When rock-salt caesium chloride is calculated with DFT-PBE, the GH is 6.36 GPa, the Hill-averaged Young's modulus is 16.24 GPa, the C11 is 27.06 GPa, the C12 is 4.57 GPa and the C44 is 4.26 GPa. When CsCl (CsCl type, Pm-3m) is measured, the shear modulus is 9.91 GPa (293 K, Hill average from single-crystal constants, ultrasonic pulse). When CsCl (cubic, Pm-3m) is measured, the Young's modulus is 25 GPa (polycrystal, 293 K).
We ran DFT-PBEsol on CuAu-I AlGaAs2 (-3.6% uniaxial strain along [001]) and found that its average transverse strain is 1.223 %.
When WVN2 in P-6m2 is calculated with DFT-PBEsol, the bulk modulus B is 376 GPa.
We ran DFT-r2SCAN on rock-salt CaS in Fm-3m (at 1 GPa) and found that its theoretical smallest valence-to-conduction band gap at the same k-point is 3.635 eV. In experiments on CaS (NaCl structure, Fm-3m) at ambient pressure, the smallest direct gap is 5.34 eV (2 K, at X).
When hexagonal diamond elemental silicon (+0.8% uniaxial strain along [11-20]) is calculated with DFT-PBEsol, the average volume per atom is 20.1 A^3/atom. Measurements on unstrained Si (Fd-3m) find a volume of 20.02 Å³/atom (300 K, diffraction).
We ran DFT-PBEsol on rock-salt calcium monoselenide in Fm-3m (-1% biaxial strain in the (001) plane) (remark: without LO-TO splitting) and found that its ω_max(Γ) is 195 cm-1. Measurements on unstrained CaSe (Fm-3m) find a highest zone-centre phonon of 168 cm⁻¹ (single crystal, infrared reflection).
We ran DFT-PBEsol on the potassium sodium telluride KNaTe in P4/nmm (remark: without LO-TO splitting) and found that its ω_max(Γ) is 189 cm-1.
When hexagonal lanthanum sesquioxide (at 7.5 GPa) is calculated with DFT-PBEsol (remark: without LO-TO splitting), the ω_max(Γ) is 460 cm-1. Experiment gives La2O3 (P-3m1) at ambient pressure a highest zone-centre phonon of 408 cm⁻¹ (single crystal, Raman spectroscopy).
When β-LiAl in Fd-3m (-1% biaxial strain in the (001) plane) is calculated with DFT-r2SCAN, the ρ0λ along c is 36.66 10⁻¹⁶ Ω m², the energy difference ΔE with respect to the unstrained lattice is 0.766 meV/atom and the average in-plane stress (tensile positive) is -0.813 GPa.
We ran PET-OMAD-S (machine-learned potential) on BeCdSeTe in Pmm2 and found that its average volume per atom is 24.8 A^3/atom.
When cubic perovskite barium lithium fluoride (at 8 GPa) is calculated with DFT-PBEsol, the unit-cell edge length a is 3.847 Å, the ρ_calc is 5.868 g/cm^3, the average nearest-neighbor distance is 2.083 Å, the shortest F nearest-neighbour distance is 1.924 Å, the maximum first-shell bond length around fluorine is 1.924 Å and the change in cell volume is -7.935 %. In experiments on LiBaF3 (Pm-3m) at ambient pressure, the density is 5.2 g/cm³. In experiments on LiBaF3 (inverse cubic perovskite, Pm-3m) at ambient pressure, a = 3.996 Å (X-ray powder diffraction).
We ran DFT-r2SCAN on intermetallic AgLa in Pm-3m and found that its ρ × λ (directional average) is 12.24 10⁻¹⁶ Ω m².
When sodium titanium disulfide in R-3m is calculated with SevenNet-l3i5 (machine-learned potential), the average volume per atom is 18.5 A^3/atom. Experiment gives it a volume of 17.87 Å³/atom (diffraction).
When hcp yttrium in P6_3/mmc is calculated with DFT-r2SCAN, the electron-phonon resistivity at 300 K is 60.8 μΩ·cm. In the lab, Y (P63/mmc) shows a resistivity of 57 μΩ cm (hcp, 293 K).
When digold sulfide in Pn-3m (-1% biaxial strain in the (001) plane) is calculated with PW91, the energy difference ΔE with respect to the unstrained lattice is 0.357 meV/atom and the average in-plane stress (tensile positive) is -0.208 GPa.
We ran DFT-PBEsol on the calcium magnesium antimonide CaMg2Sb2 in P-3m1 (+1% biaxial strain in the (0001) plane, other dimensions held) and found that its average nearest-neighbor distance is 2.942 Å, its shortest Mg nearest-neighbour distance is 2.865 Å and its maximum first-shell bond length around magnesium is 2.917 Å.